Simulation summary

Compound & Space group & System & Method & Volume [Å³ per atom] & observed \\
\hline
α-AuTi & - & - & DFT (PBEsol) & 16 & AuTi (Pm-3m): volume 17.23 Å³/atom (diffraction) \\
AuSnSb & P3m1 & - & HSEsol & 24 & - \\
thortveitite-type scandium disilicate & - & - & PET-MAD-S 1.6+D3(BJ) (machine-learned potential) & 11 & volume 11.47 Å³/atom (diffraction) \\
FeZnP₂O₇ & P1 & - & r2SCAN meta-GGA & 11 & - \\
Mg2Pb2SnS5 & R3m & -2.4% uniaxial strain along [0001] & HISS & 22 & - \\
Sb₂O₂S & P2₁/m & - & SCAN+rVV10 & 21 & - \\
Pt₃LuB & P4mm & - & PET-OMAD-S (machine-learned potential) & 15 & - \\
La2Ti4Co3Ir & Amm2 & - & r2SCAN meta-GGA & 18 & - \\
AlInZnS₄ & I4̄ & biaxially strained by -1.5% in the (100) plane & r2SCAN meta-GGA & 22 & - \\
AuGeAs2 & C2/m & +1.5% biaxial strain in the (010) plane & PET-OMat-S (machine-learned potential) & 21 & - \\
SrSF & C2/m & - & DFT (PBEsol) & 19 & - \\
LaCoAs & I41md & - & HISS & 22 & - \\
CdBaS₂O₈ & R3̄ & - & DFT (PBEsol) & 13 & - \\
Sn₂BaO₃ & C2/c & - & r2SCAN meta-GGA & 21 & - \\
rocksalt zirconium nitride & - & - & DFT (PBEsol) & 12 & volume 11.99 Å³/atom (diffraction) \\
ZnK₂GeCl₆ & R3 & biaxially strained by +3% in the (101̄0) plane & HSE06 hybrid DFT & 35 & - \\
AlGaScN₃ & Imm2 & biaxially strained by -1% in the (001) plane & DFT (PBEsol) & 10 & - \\
CuPd₂Zn & Fm3̄m & biaxially strained by +0.8% in the (110) plane & DFT (PBEsol) & 13 & - \\
RhLiAg₂H₆ & P3̄m1 & - & optB88-vdW & 12 & - \\
GaScYN₃ & P3m1 & +1.5% strain applied along the [11̄00] axis & PET-OMat-S (machine-learned potential) & 12 & - \\
CS₁₄ & R3̄m & at p = 3 GPa & DFT-LDA & 20 & CS14 (R-3m) at ambient pressure: volume 25.30 Å³/atom (diffraction) \\
Ni₂Pt₃Ru & P3m1 & - & DFT (PBEsol) & 13 & - \\
ScSiTe₃ & P3̄1m & - & PET-OMat-S+D3(BJ) (machine-learned potential) & 29 & - \\
Rb₃P (rubidium phosphide) & P6₃/mmc & - & HSE06 hybrid DFT & 41 & - \\